First-principles data

the NaCu4Sb2(0001) surface in R-3m was studied in r²SCAN, where its work function equals 2.0 eV.
LaTcSi in Pnma was studied in r²SCAN, where its volume equals 20 Å³/atom.
Within VASP (PBEsol), the Cl-segregated Σ5(310) GB in Ni is found to have a boundary energy of -0.125 J/m², a segregation energy of -1.84 eV per solute, an embrittling potency of 2.87 eV per solute and a segregation energy of the least bound solute of -1.84 eV.
double perovskite La2MgZrO6 was studied in r²SCAN, where its density equals 6.13 g/cm³, its energy above competing phases equals 4 meV/atom and its cohesive energy equals 6.83 eV/atom.
KAuS2 in P4/mbm was studied in r2SCAN+rVV10, where its formation energy equals -0.7 eV/atom.
Ga2AsSb on InAs at +0.6% strain, cation first was studied in VASP (PBE) (remark: positive if it keeps its carrier in the second material), where its valence band offset equals -0.392 eV and its conduction band offset equals 0.168 eV.
the ThTa9(001) surface in P4/nmm was studied in r²SCAN, where its work function equals 3.1 eV.
Within r²SCAN, K6Gd4O9 in P2/m is found to have a formation energy of -2.6 eV/atom.
LiCe3N3Te2 in R3m was studied in HSE06, where its calculated band gap equals 1.0 eV.
Within r²SCAN, Ti4Cd5N3 in P6_3/mmc is found to have a volume of 15 Å³/atom.
trirutile MgTa2O6 was studied in HSE06, where its calculated band gap equals 4.4 eV. In experiments on it, the optical gap is 4.28 eV (at an unstated temperature, from the absorption edge in transmission, on a single crystal).
the Os(0001) surface under +2% strain at 400 °C and 10000 Pa was studied in RPBE, where its lowest exchange energy with the second layer equals 0.00 eV, its barrier of O + H equals 1.67 eV and its barrier of OH + H equals 0.86 eV.
Na5TeCl3 in Cm was studied in r2SCAN+rVV10, where its calculated band gap equals 1.2 eV.
TlCuRh2Se4 in R3m was studied in HSE06, where its calculated band gap equals 0.2 eV.
the BaMo3B3(211) surface in Pm-3n was studied in r²SCAN (remark: perhaps lowered by a distortion), where its surface energy equals 1.0 J/m2.
TlBiCl6 in C2 was studied in r²SCAN, where its electronic permittivity by r2SCAN equals 3.85.